Computed values

BeB<sub>2</sub>C (C2, #5)
functional: r2SCAN
V/N: 8 A^3/atom

Mn2CrSbS6 (P-3m1)
functional: r2SCAN+rVV10
V/N: 19 A^3/atom

NaPdZn (P4/nmm, #129)
functional: r2SCAN
V/N: 21 A^3/atom

Pb<sub>3</sub>Se<sub>4</sub> (C2/m, #12)
functional: r2SCAN+rVV10
V/N: 30 A^3/atom

Ta5B3 (Cmcm)
functional: r2SCAN
V/N: 13 A^3/atom

Fe<sub>2</sub>PdSn (P2<sub>1</sub>/m, #11)
functional: r2SCAN
V/N: 16 A^3/atom

MoNi4P (P4/nmm)
functional: r2SCAN
V/N: 12 A^3/atom

Pa<sub>2</sub>AlC<sub>2</sub> (P4/nmm, #129)
functional: r2SCAN
V/N: 17 A^3/atom

triiron silicide (Fe<sub>3</sub>Si) (Pm-3n, #223)
functional: r2SCAN
V/N: 12 A^3/atom
experimental value: Fe3Si (Fm-3m): volume 11.34 Å³/atom (diffraction)

Ga<sub>5</sub>RuO<sub>4</sub> (P-1, #2)
functional: r2SCAN
V/N: 12 A^3/atom

Ag2AlSn3Ge3 (P-3m1)
functional: r2SCAN
V/N: 25 A^3/atom

In<sub>4</sub>C (P-1, #2)
functional: r2SCAN
V/N: 24 A^3/atom

SrSbS2F (Pnma)
functional: HSE06+D3
V/N: 21 A^3/atom

In<sub>2</sub>Sn<sub>3</sub>Si<sub>2</sub> (P-1, #2)
functional: r2SCAN
V/N: 28 A^3/atom

YIn<sub>3</sub>N<sub>4</sub> (Pbam, #55)
functional: r2SCAN
V/N: 14 A^3/atom

barium dimolybdate (BaMo<sub>2</sub>O<sub>7</sub>) (Pbcm, #57)
functional: r2SCAN
V/N: 18 A^3/atom

Ti2V3P5 (P-6m2)
functional: r2SCAN+rVV10
V/N: 15 A^3/atom

CuSc3O5 (P-6m2)
functional: r2SCAN
V/N: 13 A^3/atom

Zr3O5Se (R-3m)
functional: r2SCAN+rVV10
V/N: 13 A^3/atom

Hf<sub>2</sub>Si<sub>3</sub>Bi<sub>2</sub> (I4/mmm, #139)
functional: r2SCAN+rVV10
V/N: 21 A^3/atom

V<sub>4</sub>MnNiIrSn (Pmmm, #47)
functional: r2SCAN
V/N: 14 A^3/atom

Bi<sub>2</sub>SnS<sub>5</sub> (Pbam, #55)
functional: r2SCAN+rVV10
V/N: 23 A^3/atom

SnWO<sub>3</sub> (P-1, #2), without spin polarization
functional: r2SCAN+rVV10
V/N: 15 A^3/atom

SrGeO<sub>2</sub> (P2<sub>1</sub>/m, #11)
functional: r2SCAN
V/N: 18 A^3/atom

MnCu3Al4 (R-3m)
functional: r2SCAN
V/N: 15 A^3/atom

Rb2GeF6 (Cc)
functional: r2SCAN
V/N: 19 A^3/atom
experimental value: Rb2GeF6 (P63mc): volume 16.35 Å³/atom (diffraction)

BiRhRuO<sub>6</sub> (P2<sub>1</sub>/c, #14)
functional: r2SCAN+rVV10
V/N: 11 A^3/atom

Cu<sub>2</sub>Mo<sub>2</sub>S<sub>5</sub> (P-3, #147)
functional: r2SCAN+rVV10
V/N: 18 A^3/atom

MnCuGe (F-43m, #216)
functional: r2SCAN
V/N: 16 A^3/atom

LaSbTe3 (P2/m)
functional: r2SCAN+rVV10
V/N: 32 A^3/atom

Y2Zn2O5 (Pbcn)
functional: r2SCAN
V/N: 13 A^3/atom

BiSbCl<sub>8</sub> (P2<sub>1</sub>/c, #14)
functional: rev-vdW-DF2
V/N: 30 A^3/atom